Simulation summary

compound	space group	case	method	remark	highest optical phonon frequency at Γ [cm-1]	experiment
C4F6	R-3m	-	PBEsol+D3(BJ)	without LO-TO splitting	2341	-
Pb5GaMg4	P4/mmm, No. 123	-	SevenNet-0 (machine-learned potential)	without LO-TO splitting	148	-
GaInP2	P3m1, No. 156	-	DFT (LDA)	without LO-TO splitting	362	GaInP2 (alloy, F-43m): highest zone-centre phonon = 372 cm⁻¹ (infrared transmission)
VTaSiC3	P3m1	-	PET-MAD-S 1.6 (machine-learned potential)	without LO-TO splitting	764	-
CdHg5S2Te4	P3m1	-	Stillinger-Weber (force field)	without LO-TO splitting	320	-
beta-InSe	P63/mmc	-2% biaxial strain in the (0001) plane	rev-vdW-DF2	without LO-TO splitting	226	unstrained InSe (P63/mmc): highest zone-centre phonon = 226.7 cm⁻¹ (single crystal, Raman)
CoW3	Fm-3m	-	EAM (force field)	without LO-TO splitting	209	-
Al4Fe3Mn2	P-3m1, No. 164	-	DFT-PBEsol	without LO-TO splitting	392	-
NiCoZr	Cmcm, No. 63	-	HISS	without LO-TO splitting	295	-
Bi2Ru	Fm-3m, No. 225	-	DFT-PBEsol	without LO-TO splitting	142	-
RbNa2P	R3m	-	PET-MAD-S 1.6 (machine-learned potential)	without LO-TO splitting	237	-
GaCoV2	Immm, No. 71	-	MACE-MPA-0 (machine-learned potential)	doubtful: it relaxed to a cell whose proportions differ from the given one's by over 8%; without LO-TO splitting	275	-
CrAgLiO4	I-4, No. 82	-	DFT-PBEsol	without LO-TO splitting	878	-
Sn2CuSb3	Cc, No. 9	-	PET-OMat-S (machine-learned potential)	without LO-TO splitting	194	-
Pb4Pd4La3	Immm, No. 71	-	PET-OMAD-S (machine-learned potential)	doubtful: it relaxed to a cell whose proportions differ from the given one's by over 8%; without LO-TO splitting	164	-
C4H3BrN2	P21/c, No. 14	-	r2SCAN+D3(BJ)	without LO-TO splitting	3169	-
HfY4N5	I4/m, No. 87	-	PET-MAD-S 1.6 (machine-learned potential)	without LO-TO splitting	507	-
Mn4Sb2AsP	P-3m1, No. 164	-	SevenNet-0 (machine-learned potential)	without LO-TO splitting	309	-
MgSiO3	P21/c, No. 14	+1% (100) biaxial strain	DFT-PBEsol	without LO-TO splitting	1117	unstrained MgSiO3 (R-3): highest zone-centre phonon = 802 cm⁻¹ (powder, 293 K, Raman spectroscopy)
Fe3As2O8	P-1, No. 2	-	MACE-MPA-0 (machine-learned potential)	without LO-TO splitting	802	-
SnCd3Se4	I-42m, No. 121	-	PET-OMat-S (machine-learned potential)	without LO-TO splitting	162	-
C4H2N2O4	P21/c, No. 14	external pressure of 1.5 GPa	rVV10	without LO-TO splitting	3151	-
CrFe3	P-6m2	-	MEAM (force field)	without LO-TO splitting	243	-
AgNaI6	P-1, No. 2	-	DFT-PBEsol	without LO-TO splitting	192	-